ordered MgGe0.5Si0.5N2 in I-4, at 10 GPa by PET-OMAD-S (machine-learned potential) -> mean atomic volume 11 Å3/atom
NaScBi2As2 in Pmm2 by r²SCAN -> mean atomic volume 26 Å3/atom
α-gallium sesquioxide in R-3c, -2% biaxial strain in the (0001) plane by GFN1-xTB (tight binding) -> mean atomic volume 10 Å3/atom; vs expt.: unstrained Ga2O3 (C2/m): volume = 10.44 Å³/atom (273 K, diffraction)
PbZnSSe in P3m1 by LDA -> mean atomic volume 26 Å3/atom